First-principles data

crystal  symmetry  system  theory  result  observed
tetragonal LiLaAg2  P4/mmm, no. 123  ε_[110] = +1.6%, uniaxial  GGA-PBEsol  N(E) within ~0.2 eV of EF 0.635 states/eV per atom; mean Fermi speed 5.258 10⁵ m/s  -
omega-tantalum  -  -  GGA-PBE  N(E) within ~0.2 eV of EF 1.024 states/eV per atom; mean Fermi speed 4.530 10⁵ m/s  -
AlB2-type niobium diboride  P6/mmm, no. 191  biaxially strained by +2.4% in the (0001) plane  optB88-vdW  N(E) within ~0.2 eV of EF 0.348 states/eV per atom; mean Fermi speed 7.869 10⁵ m/s; strain energy 16.82 meV per atom; mean in-plane normal stress in the tension-positive convention 11.74 GPa  -
cubic PdH (palladium hydride)  Fm-3m, no. 225  +1.6% (001) biaxial strain, out-of-plane dimension fixed  WC  N(E) within ~0.2 eV of EF 0.243 states/eV per atom; mean Fermi speed 7.504 10⁵ m/s; strain energy 5.359 meV per atom; mean in-plane normal stress in the tension-positive convention 5.957 GPa  -
corundum-type manganese(III) oxide  R-3c, no. 167  -  WC  N(E) within ~0.2 eV of EF 0.596 states/eV per atom; largest local spin magnetic moment μ_spin 3.375 μB  Mn2O3 (Pbca): ordered moment 3.3 μB (for Mn, 2 K, neutron powder diffraction)
SnSSe  P-6m2  -  PBE+D3(BJ)  N(E) within ~0.2 eV of EF 0.414 states/eV per atom  -
AgGaSeTe  R3m  -  rev-vdW-DF2  N(E) within ~0.2 eV of EF 0.680 states/eV per atom; mean Fermi speed 4.646 10⁵ m/s  -
orthorhombic Hf3Zr4Si  Pmm2, no. 25  -  GGA-PBE  N(E) within ~0.2 eV of EF 1.037 states/eV per atom  -